First-principles data

When bcc tantalum is calculated with GGA-PBE, the V/N is 18.3 Å3/atom. In the lab, Ta (Im-3m) shows a volume of 18.01 Å³/atom (diffraction).

We ran WC on TlPbI3 [Cmcm] and found that its V/N is 40.1 Å3/atom. In experiments on it, the volume is 40.81 Å³/atom (diffraction).

We ran rSCAN on Ti2MoWCN [Imm2, No. 44] and found that its V/N is 12.5 Å3/atom.

We ran GGA-PBEsol on CsAgO [I4/mmm, No. 139] (ε_[100] = +1.5%, uniaxial) and found that its V/N is 26.5 Å3/atom. As measured, unstrained CsAgO (I4/mmm) has a volume of 26.96 Å³/atom (diffraction).

When InS [Pnma] is calculated with PET-OMat-S (machine-learned potential), the V/N is 24.3 Å3/atom. As measured, it has a volume of 23.28 Å³/atom (diffraction).

When Pt5S7Se3 [P3m1] (+0.8% uniaxial strain along [1-100]) is calculated with rev-vdW-DF2, the V/N is 19.0 Å3/atom.

We ran MACE-MPA-0 (machine-learned potential) on PdCo2 [P-6m2, No. 187] and found that its V/N is 12.6 Å3/atom.

When CuSbSe2 (copper antimony diselenide) [R3m, No. 160] is calculated with SevenNet-0 (machine-learned potential), the V/N is 27.1 Å3/atom.

When InAl2P3 [P3m1, No. 156] is calculated with PET-OMAD-S (machine-learned potential), the V/N is 22.0 Å3/atom.

When LiMgGa2Ge2 [P3m1] is calculated with GGA-PBEsol, the V/N is 18.2 Å3/atom.

We ran SCAN on Al3PAs2 [I-4m2, No. 119] (ε_[001] = +1.2%, uniaxial) and found that its V/N is 22.1 Å3/atom.

We ran GGA-PBEsol on MnO (manganese(II) oxide) [R-3m, No. 166] and found that its V/N is 10.4 Å3/atom. As measured, MnO (Fm-3m) has a volume of 10.96 Å³/atom (diffraction).

We ran GFN1-xTB (tight binding) on In5GaN6 [R3, No. 146] and found that its V/N is 16.5 Å3/atom.

When Ca4CI4 [I4/mmm, No. 139] (P = 3 GPa) is calculated with GGA-PBEsol, the V/N is 26.4 Å3/atom.

When L12 trinickel aluminide is calculated with EAM (force field), the V/N is 12.1 Å3/atom.

When C40 VSi2 [P6222] is calculated with LDA, the V/N is 12.2 Å3/atom. Measurements on it find a volume of 12.82 Å³/atom (diffraction).